Calculated properties

## orthorhombic tridymite (silicon dioxide) [C222₁, #20], (110)-oriented surface, 4.4 Å slab
HSE06@PBE results
ionization potential: 9.7 eV
lab value: SiO2 (amorphous): ionisation energy = 9.4 eV

## LiPdAl2 [Fm-3m], Ag substituting for Li, 1 in 8
LDA results
remark: doubtful
substitution energy E_sub: 1.0 eV

## W2SSe3 [P-3m1]
PBE0@PBE results
computed widest band gap in the vicinity of the Fermi level: 1.759 eV
computed E_gap (HOMO-LUMO): 1.759 eV

## Al₃NiRu₂ [Cmmm, #65]
LDA results
density of states N(E) averaged over approximately EF ± 0.4 eV: 0.316 states/eV per atom

## ordered Sn₀.₅Ge₀.₅Te [R3m, #160], substitutional Sb impurity at the Ge site (Sb_Ge) (site 1 of 2), on 1 of 8 sublattice sites
MACE-MPA-0 (machine-learned potential) results
substitution energy E_sub: 0.1 eV

## Fe₂N₃V (11-20) [P3m1, #156], 6.0 Å slab
PBEsol results
mean nearest-neighbour (NN) spacing: 1.777 Å
height difference between the highest and lowest nuclei in the film: 4.735 Å
minimum atomic pair distance r_min: 1.718 Å

## SnGe2CSi8 [Cm]
GFN1-xTB (tight binding) results
mean atomic volume: 21 Å³/atom

## MnCoNi2 [Pmmm], (110) surface, 8.3 Å film
MEAM (force field) results
surface energy γ: 1.6 J/m^2

## CoFeReTi [P4mm, #99], substitutional Hf impurity at the Ti site (Hf_Ti), dopant: Hf, 25%
LDA results
cell length a: 3.004 Å
unit cell dimension c: 5.539 Å
⟨d⟩ from the doped site to its 14 NNs: 2.795 Å
change in cell volume per atom: 2.071 %

## Ga2TeSe [R3m], sheet, 2 layers
optB86b-vdW results
remark: doubtful
ionization potential: 4.9 eV

## layered hexagonal aluminum nitride [P6₃/mmc, #194], neutral Li interstitial (Liᵢ), 32-atom host supercell
PBE results
max. displacement of host atoms: 0.120 Å

## AuLuSn (110) [F-43m, #216], 11.8 Å slab
vdW-DF-C09 results
workfunction: 3.9 eV

## TiMo, (010) film, about 12 Å thick ({110} on the underlying cubic axes), with Ni for the outermost Ti
PBE results
workfunction: 4.2 eV

## Sc3InN4 [R-3m], C substituting for N (next to 3 In and 3 Sc), 1 in 16
LDA results
remark: doubtful: it includes the strain energy of another functional's geometry
substitution energy E_sub: 4.4 eV

## Ni₂PdSb₄ (001) [C2/m, #12], 10.6 Å slab
PBEsol results
computed E_gap: 0.0 eV

## GeIn₂Te₄ [R-3m, #166]
rev-vdW-DF2 results
mean atomic volume: 30 Å³/atom

## ordered Cd₀.₅Hg₀.₅Te (11-20) [P3m1, #156], 4.6 Å slab
rSCAN results
ionization potential: 5.6 eV

## kyawthuite (bismuth antimonate)
r2SCAN results
remark: doubtful: it includes the strain energy of another functional's geometry
formation energy from the elements: -1.6 eV/atom

## CdO₄Pb₃ [P4mm, #99], atomically thin sheet, 2 monolayers
rev-vdW-DF2 results
remark: doubtful
electron affinity (EA): 2.9 eV

## B₄ThTi [Cmmm, #65]
PBEsol results
density of states N(E) averaged over approximately EF ± 0.4 eV: 0.332 states/eV per atom

## tetragonal WO3 [P4/ncc], (100) surface, 7.9 Å film
r²SCAN+rVV10 results
ionization potential: 8.9 eV

## HfS₂SnTe₂ [P2/m, #10]
PBE+D3(BJ) results
computed E_gap: 0.0 eV

## C₂SiZr (11-20) [P3m1, #156], 6.6 Å slab
PBE results
remark: doubtful: it includes the strain energy of another functional's geometry
surface energy γ: 1.3 J/m^2

## ordered Sn₀.₇₅Ge₀.₂₅O [I4mm, #107], atomically thin sheet, 1 monolayer
HSE06@PBE results
computed direct band gap: 3.846 eV

## ordered Ga₀.₄Al₀.₆P [Cm, #8], substitutional Zn impurity at the Al site (Zn_Al) (site 1 of 3), dopant: Zn, 11.1%
LDA results
computed E_gap (HOMO-LUMO): 0.000 eV

## pyrite-type platinum diantimonide, substitutional Ir impurity at the Pt site (Ir_Pt), on 1 of 8 sublattice sites
PBEsol results
cell length a: 6.452 Å
⟨d⟩ from the doped site to its 6 NNs: 2.638 Å
change in cell volume per atom: -0.381 %

## Al6P2As3Sb [Cm]
SCAN results
remark: doubtful
electron effective mass m*: 0.33 m0

## R8 silicon [R-3, #148]
PBEsol results
mean atomic volume: 18 Å³/atom
lab value: Si (Fd-3m): volume = 20.02 Å³/atom (diffraction)

## Al₂InO₆Sc [P-3m1, #164], substitutional Zn impurity at the Al site (Zn_Al), on 1 of 6 sublattice sites
PBEsol results
M_tot per cell: 0.902 Bohr magnetons
highest spin moment of any atom: 0.103 Bohr magnetons

## ordered Sn₀.₅Ge₀.₅ (10-10) [P6₃mc, #186], slab thickness 7.5 Å, H-passivated
LDA results
computed direct band gap: 0.738 eV

## AsBi₂O₈V [C2, #5], substitutional Si impurity at the Bi site (Si_Bi) (site 2 of 2), on 1 of 4 sublattice sites
PBE results
remark: doubtful
M_tot per cell: 0.332 Bohr magnetons
highest spin moment of any atom: 0.069 Bohr magnetons

## rhombohedral nickel(II) selenide (11-20), 4.9 Å slab
PBE results
workfunction: 4.8 eV